| crystal | symmetry | system | method | remark | theoretical E_g [eV] | experiment |
|---|---|---|---|---|---|---|
| ordered Mg0.25Zn0.75O | No. 156 | +3% [0001] uniaxial strain | PBEsol0 | - | 3.5 | Mg0.25Zn0.75O (alloy, wurtzite, P63mc): band gap 3.8 eV (film, 300 K, optical absorption) |
| ordered W0.5Mo0.5Se2 | - | 2D form, biaxially strained in plane by +4% | HSE03 | - | 1.3 | - |
| Al2NP | No. 156 | (0001) in-plane biaxial strain of +0.5% | DFT (r2SCAN) | - | 0.0 | - |
| WRuO5 | No. 107 | - | hybrid DFT (HSE06) | - | 0.0 | - |
| ordered Si0.625Ge0.375 | No. 215 | (111) biaxial strain, ε_∥ = +2.4%, ε_⊥ = 0 | GW (G₀W₀@PBE) | - | 0.8 | - |
| PbSi3 | No. 160 | cell parameters taken from SnSi3 | DFT (PBEsol) | - | 0.0 | - |
| MnCuP | No. 129 | under uniaxial strain of +2.4% in the [100] direction, other dimensions fixed | WC | - | 0.0 | - |
| indium monosulfide | No. 187 | cell parameters taken from InSe | DFT-LDA | doubtful: the gap is so narrow that the bands may be crossed or inverted | 0.1 | unstrained InS (β, orthorhombic, Pnnm): band gap 2.07 eV (indirect) |
| MgZn2O3 | P-3m1 | at 9 GPa | PBE+D4 | - | 2.1 | MgZn2O3 (alloy, P63mc): band gap 3.99 eV (film, optical transmission) |
| lanthanum yttrium oxide | No. 156 | - | GW (G₀W₀@PBE) | - | 5.5 | - |
| molybdenum monoarsenide | No. 194 | - | rev-vdW-DF2 | - | 0.0 | - |
| WHfS4 | No. 115 | - | DFT (r2SCAN) | - | 0.0 | - |
| AlBP2 | Pm | +1% uniaxial strain along [001] | PBE0@PBE | - | 2.0 | - |
| WTeO6 | No. 148 | - | HSE06@PBE | - | 3.1 | - |
| Ag2Tl2AsCl | Pmn21 | -1% uniaxial strain along [001] | DFT (PBE) | - | 0.0 | - |
| CrW3O12 | No. 47 | cell parameters taken from W3MoO12 | DFT (PBEsol) | doubtful | 0.0 | - |